Calculated properties

* HfAl2Ga (space group F222): DFT-r2SCAN cell volume per atom 16.8 A^3/atom
* Ti2MoN3 (space group P4/mmm): DFT-PBEsol cell volume per atom 11.4 A^3/atom
* Fr2Te3 (space group Cmc21): DFT-r2SCAN cell volume per atom 49.2 A^3/atom
* ordered Mg0.4Cd0.6S0.4Te0.6 (space group I-4m2): DFT-r2SCAN cell volume per atom 30.4 A^3/atom
* K2AsOF5 (space group I4mm): DFT-PBEsol cell volume per atom 15.6 A^3/atom
* ordered In0.25Al0.75P (space group Pmm2): DFT-PBEsol cell volume per atom 21.6 A^3/atom
* Sc4RhInGa2 (space group R-3m): PET-OMat-S (machine-learned potential) cell volume per atom 19.4 A^3/atom
* Cs2In2As2O (space group C2/m): MACE-MPA-0 (machine-learned potential) cell volume per atom 30.6 A^3/atom
* Zr2GaN (space group R-3m): DFT-PBEsol cell volume per atom 15.7 A^3/atom
* Ta5WCo4 (space group P4/mmm): SevenNet-l3i5 (machine-learned potential) cell volume per atom 15.0 A^3/atom
* CoRhAs2S2 (space group P21): MACE-MPA-0 (machine-learned potential) cell volume per atom 15.8 A^3/atom
* Al5NAs4 (space group Cm): PET-MAD-S 1.6 (machine-learned potential) cell volume per atom 19.7 A^3/atom
* ordered PbTe0.875Se0.125 (space group Fmm2): DFT-r2SCAN cell volume per atom 34.5 A^3/atom
* W4Mo4SeSTe14 (space group P1): rev-vdW-DF2 cell volume per atom 24.9 A^3/atom
* YPo (space group Fm-3m): DFT-r2SCAN cell volume per atom 31.8 A^3/atom; vs measured: volume = 30.53 Å³/atom (diffraction)
* ordered WSe1.5Te0.5 (space group P2/m): r2SCAN+D3(BJ) cell volume per atom 21.8 A^3/atom
* YNi2Zn4 (space group P42/mnm): DFT-r2SCAN cell volume per atom 15.0 A^3/atom
* ScZr2Co (space group Pnma): MACE-MPA-0 (machine-learned potential) cell volume per atom 20.3 A^3/atom
* In3GaAl3N7 (space group Cm): DFT-HSE06 cell volume per atom 12.5 A^3/atom
* V2MoO6 (space group P42/mnm): DFT-PBEsol cell volume per atom 9.9 A^3/atom
* TiNbMoCo (space group F-43m): DFT-PBEsol cell volume per atom 14.5 A^3/atom
* Sc3GaO (space group P63/mmc): r2SCAN+rVV10 cell volume per atom 16.4 A^3/atom
* HfTi2C2N (space group I4mm): DFT-PBEsol cell volume per atom 10.6 A^3/atom
* Co3Al (space group Fm-3m): MACE-MPA-0 (machine-learned potential) cell volume per atom 11.5 A^3/atom
* Rb3NbS2Te2 (space group Fmm2): HISS cell volume per atom 39.2 A^3/atom
* ZrGe3O8 (space group P2): DFT-PBEsol cell volume per atom 10.0 A^3/atom
* Y2SiI2 (space group R-3m): DFT (LDA) cell volume per atom 30.0 A^3/atom
* ErCuAl (space group P-62m): SevenNet-0 (machine-learned potential) cell volume per atom 18.6 A^3/atom
* Ta7Fe6 (space group R-3m): EAM (force field) cell volume per atom 14.4 A^3/atom
* Hf2NiAsP (space group P63/mmc): MACE-MPA-0 (machine-learned potential) cell volume per atom 16.5 A^3/atom
* ZrTe2 (space group C2/m): DFT-PBEsol cell volume per atom 25.7 A^3/atom
* Bi2Te3 (space group Cm): SCAN+rVV10 cell volume per atom 34.9 A^3/atom; vs measured: Bi2Te3 (R-3m): volume = 33.87 Å³/atom (diffraction)